Computed values

Al3Ga4As6Sb (Cm, monoclinic), neutral Al vacancy (site 1 of 3), vs. pure elements, 56 atoms/cell | HSE06 (remark: doubtful: it includes the strain energy of another functional's geometry) | defect formation energy: 3.93 eV
cubic boron arsenide (F-43m, cubic), Pd-on-B substitution, sublattice concentration 1/27 | HSE12s | theoretical largest energy gap near the Fermi level: 0.313 eV | theoretical electronic gap between occupied and empty levels: 0.000 eV [expt.: undoped BAs (cubic (zinc blende), F-43m): band gap 1.82 eV (single crystal, 300 K, UV-visible absorption)]
calcium stannate, (110) slab, ≈12-Å-thick layer with the outermost Ca substituted by Pb, indices in the ordered crystal's lattice basis | PBEsol | mean nearest-neighbour (NN) spacing: 2.084 Å | height difference Δz between the highest and lowest atoms: 11.11 Å | nearest-neighbor distance between a substituted site and the rest of the film: 2.307 Å
RhCu (I41/amd) | SevenNet-l3i5 (machine-learned potential) | average volume per atom: 13.1 Å³ per atom
scandium rhodium aluminum boride Sc2Rh5AlB2 (P4/mbm, tetragonal), P-on-B substitution, sublattice concentration 1/8 | HSE06 (remark: doubtful: it includes the strain energy of another functional's geometry) | substitution energy E_sub: -0.38 eV
Y-Ag-Al compound YAg2Al (Fm-3m, cubic) | MS0 | average DOS within approximately ±0.2 eV of the Fermi level: 0.360 states/eV per atom | mean Fermi velocity ⟨vF⟩: 7.080 10⁵ m/s
VPt3 (Pm-3m), Mg substituting for Pt, 8.33% Mg | TM | average DOS within approximately ±0.4 eV of the Fermi level: 0.863 states/eV per atom | near-EF spin polarization: 76.35 % | net μ_spin per cell: 6.458 Bohr magnetons | largest local magnetic moment (spin contribution): 1.602 Bohr magnetons
calcium zinc indium nitride CaZnIn2N2 (Imma, orthorhombic) | PBEsol | average volume per atom: 16.5 Å³ per atom
lanthanum niobium oxide La2NbO5 (I4/m, tetragonal), neutral interstitial F atom, vs. pure elements, 32 atoms/cell | SevenNet-l3i5 (machine-learned potential) | defect formation energy: -2.11 eV
zinc oxide (P3m1, trigonal) | r²SCAN0 | theoretical largest energy gap near the Fermi level: 3.501 eV | theoretical electronic gap between occupied and empty levels: 3.501 eV [expt.: ZnO (wurtzite, P63mc): band gap 3.44 eV (single crystal, 10 K, photoluminescence)]
HfZrAsP (P-3m1), Ti substituting for Hf, 1 in 8 | HSE06 | average DOS within approximately ±0.4 eV of the Fermi level: 0.222 states/eV per atom
trirutile nickel tantalate (001) surface, 4.5 Å thick layer | HSEsol | IP: 8.69 eV
nickel(II) telluride (11-20) surface (R3m, rhombohedral), 10.3 Å thick layer | HSE06 | workfunction: 4.98 eV
BiInSb2Se6 (Cm), sheet, 1 layer | LDA | directionally averaged hole effective mass (harmonic mean): 0.759 m_0
Mg-Cd-Y-Ag compound Mg2Cd4Y3Ag3 (Imm2, orthorhombic) | HSE06 | theoretical VBM–CBM gap: 0.00 eV
indium telluride In5Te6 (C2/m, monoclinic), neutral Te vacancy (site 1 of 2), calculated in a cell of 33 atoms | r²SCAN | average DOS within approximately ±0.4 eV of the Fermi level: 0.331 states/eV per atom
SnGe4Si (Pm, monoclinic), neutral Si-on-Sn antisite defect (next to 4 Ge), calculated in a cell of 24 atoms | LDA | average DOS within approximately ±0.4 eV of the Fermi level: 0.076 states/eV per atom
Co5BSi2 (101) surface (I4/mcm, tetragonal), 5.8 Å thick layer | r²SCAN | net magnetic moment μ: 0.78 μ_B/atom
ordered Sn0.375Ge0.625Se0.625Te0.375 (Pm, monoclinic), neutral Sn vacancy (next to 2 Se and 1 Te), vs. pure elements, 32 atoms/cell | LDA (remark: doubtful: it includes the strain energy of another functional's geometry) | defect formation energy: 1.74 eV
calcium magnesium oxide Ca3MgO4 (Pmmm, orthorhombic), As-on-O substitution (site 2 of 3), sublattice concentration 1/16 | PBEsol | theoretical largest energy gap near the Fermi level: 2.192 eV | theoretical electronic gap between occupied and empty levels: 0.000 eV
GaHg2AgSeS3 (Cm, monoclinic) | PBE0-1/3 | theoretical VBM–CBM gap: 2.22 eV
Ag4CuIn (P4/mmm) | LDA (remark: doubtful) | average DOS within approximately ±0.4 eV of the Fermi level: 0.314 states/eV per atom
barium ruthenium iron oxide Ba3RuFe2O9 (P-3m1, trigonal) | r²SCAN+SOC | average DOS within approximately ±0.4 eV of the Fermi level: 0.223 states/eV per atom | largest local magnetic moment (spin contribution): 3.739 Bohr magnetons | largest orbital moment magnitude on any atom: 0.018 Bohr magnetons
Ni2SiO4 (Fd-3m), Be substituting for Ni, 25% Be | SCAN0 | theoretical largest energy gap near the Fermi level: 6.410 eV | theoretical electronic gap between occupied and empty levels: 6.410 eV | net μ_spin per cell: 6 Bohr magnetons | largest local magnetic moment (spin contribution): 1.761 Bohr magnetons
strontium bismuth selenide Sr3Bi2Se6 (R-3m, rhombohedral), neutral Sr-on-Bi antisite defect, vs. pure elements, 33 atoms/cell | rVV10 | defect formation energy: -2.51 eV
Y-Zn-Ga compound Y4ZnGa3 (Pmm2, orthorhombic), Li-on-Ga substitution (site 3 of 3), sublattice concentration 1/12 | HSE06 | substitution energy E_sub: 2.04 eV
Cu3Si (P63/mmc), (0001) surface, 6.1 Å film | r²SCAN | theoretical VBM–CBM gap: 0.00 eV
Ba-Au compound Ba2Au3 (R-3m, rhombohedral), (11-20) face, 11.9 Å thick layer | r²SCAN | average DOS within approximately ±0.2 eV of the Fermi level: 0.515 states/eV per atom
B2 AlPd (Pm-3m, cubic), Li-on-Al substitution, sublattice concentration 1/16 | HSE06 (remark: doubtful) | substitution energy E_sub: 0.05 eV
Mn-Fe-Au-Zn compound MnFe3Au8Zn4 (Pm-3m, cubic) | MS2 | average DOS within approximately ±0.4 eV of the Fermi level: 0.468 states/eV per atom | near-EF spin polarization: -40.22 % | largest local magnetic moment (spin contribution): 3.878 Bohr magnetons
silicon diselenide (P21/c, monoclinic), Bi-on-Si substitution (site 1 of 2), sublattice concentration 1/8 | rev-vdW-DF2 | substitution energy E_sub: 1.32 eV
tantalum niobium molybdenum phosphide TaNbMoP3 (Amm2, orthorhombic), (010) face, 6.5 Å thick layer | PBEsol (remark: doubtful: the cells may differ in a second way, such as a distortion that only some of them made, so their differences needn't come from the stated change) | workfunction: 4.37 eV